Q: What does r2SCAN give for Zn2SnSiAsP3 (space group P1)?
A: The formation energy from the elements is -0.31 eV per atom.

Task: estimate the AM05 result for niobium digermanide (NbGe2) (space group Fddd, #70).
Answer: DOS near EF (about ±0.2 eV) 0.388 states/eV per atom

Q: What does rSCAN give for ZrMo2N (space group P4/nmm, #129) (remark: doubtful: it includes the strain energy of another functional's geometry)?
A: The formation energy from the elements is -0.96 eV per atom.

Task: estimate the PBEsol result for BaZnGe (space group P63/mmc) (+2.4% biaxial strain in the (0001) plane, other dimensions held) (remark: without LO-TO splitting).
Answer: top zone-centre optical mode 174 cm^-1

Q: What does PBEsol give for lanthanum fluoride selenide (LaSeF) (space group P63mc, #186)?
A: The orientationally averaged effective hole mass (harmonic average) is 2.116 mₑ, the G_Hill is 17.69 GPa, the Young's modulus (Voigt–Reuss–Hill average) is 48.65 GPa, the elastic stiffness coefficient c11 is 104.1 GPa and the elastic stiffness coefficient c12 is 50.12 GPa.

Task: estimate the r2SCAN result for Ba2Cu2HfSe5 (space group C2/m, #12).
Answer: highest zone-center phonon frequency of the computed cell 208.4 cm^-1

Task: estimate the PBEsol result for Heusler Co2MnGa (space group Fm-3m) (-0.8% uniaxial strain along [110]).
Answer: DOS near EF (about ±0.2 eV) 0.554 states/eV per atom, Fermi velocity averaged over the Fermi surface 1.909 10⁵ m/s, spin polarization ratio near the Fermi energy 75.79 %, highest spin magnetic moment among all atomic sites 2.636 μB, energy relative to the unstrained structure 0.503 meV per atom and uniaxial stress (tension positive) -1.913 GPa
Experimentally, unstrained Co2MnGa (L21, Fm-3m) has an ordered moment of 3 μB (for Mn).

Task: estimate the optPBE-vdW result for NbO (space group P4/nmm) (on the lattice of VO).
Answer: DOS near EF (about ±0.2 eV) 0.372 states/eV per atom and Fermi velocity averaged over the Fermi surface 6.618 10⁵ m/s

Q: What does HSE06 give for Ta3W5 (space group Im-3m, #229)?
A: The calculated VBM–CBM gap is 0.00 eV.

Task: estimate the HSE12s result for Ag2GaBTe2Se2 (space group C2, #5) (remark: doubtful: it includes the strain energy of another functional's geometry).
Answer: energy relative to the composition-weighted average of Ag2GaBSe4 and Ag2GaBTe4 in their I-4 forms 11.34 meV per atom

Task: estimate the LDA result for ordered Ga0.75Al0.25N (space group P-43m, #215).
Answer: calculated VBM–CBM gap 2.35 eV
Experiment gives Ga0.75Al0.25N (alloy, P63mc) a band gap of 3.95 eV (film, 106 nm, 300 K, spectroscopic ellipsometry).

Q: What does rVV10 give for ordered CdBr0.25Cl1.75 (space group Pm, #6)?
A: The effective mass of electrons is 0.32 mₑ.

Task: estimate the PBEsol+D3 result for ordered In0.5Al0.5N (space group P3m1, #156).
Answer: mean atomic volume 12.7 Å³/atom

Task: estimate the PBEsol result for ScGaAl2N4 (space group Pmm2).
Answer: Debye temperature from elastic wave velocities 650.1 K

Q: What does OFR2 give for CaLaPd2As2 (space group P-3m1, #164) (remark: doubtful: it includes the strain energy of another functional's geometry)?
A: The formation energy from the elements is -1.17 eV per atom.

Q: What does LDA give for Li2TeSeO6F2 (space group Cm, #8) (remark: doubtful)?
A: The orientationally averaged effective hole mass (harmonic average) is 5.834 mₑ.

Q: What does PBE0-1/3 give for SrB2ZrS3O3 (space group P1, #1)?
A: The bulk modulus is 60 GPa.

Task: estimate the OFR2 result for Ir7Rh (space group Fm-3m, #225).
Answer: formation energy from the elements -0.01 eV per atom

Q: What does AM05 give for Cd3Zn2S4Te (space group R3m, #160)?
A: The calculated VBM–CBM gap is 0.29 eV.

Task: estimate the r2SCAN result for BaAgZn2Ga (space group Imm2).
Answer: mean atomic volume 22.6 Å³/atom

Q: What does PBEsol give for TaMo6 (space group R-3m, #166) (+2% biaxial strain in the (0001) plane, other dimensions held)?
A: The lowest zone-centre optic mode frequency (negative when imaginary) is 150.0 cm^-1.

Q: What does HSE06 give for MnIn (space group P6/mmm, #191) (+2% uniaxial strain along [11-20])?
A: The DOS near EF (about ±0.2 eV) is 0.434 states/eV per atom, the spin polarization ratio near the Fermi energy is -24.97 %, the highest spin magnetic moment among all atomic sites is 4.306 μB, the energy relative to the unstrained structure is 2.039 meV per atom and the uniaxial stress (tension positive) is 1.252 GPa.

Task: estimate the HSE06 result for CsRb2Au3P2 (space group R-3m, #166).
Answer: calculated smallest valence-to-conduction band gap at the same k-point 1.798 eV and orientationally averaged effective hole mass (harmonic average) 0.657 mₑ

Q: What does PBEsol+D3(BJ) give for ordered SnSe1.25S0.75 (space group Cm, #8) (remark: doubtful: it includes the strain energy of another functional's geometry)?
A: The energy relative to the composition-weighted average of SnS2 and SnSe2 in their Fd-3m forms is 2.453 meV per atom.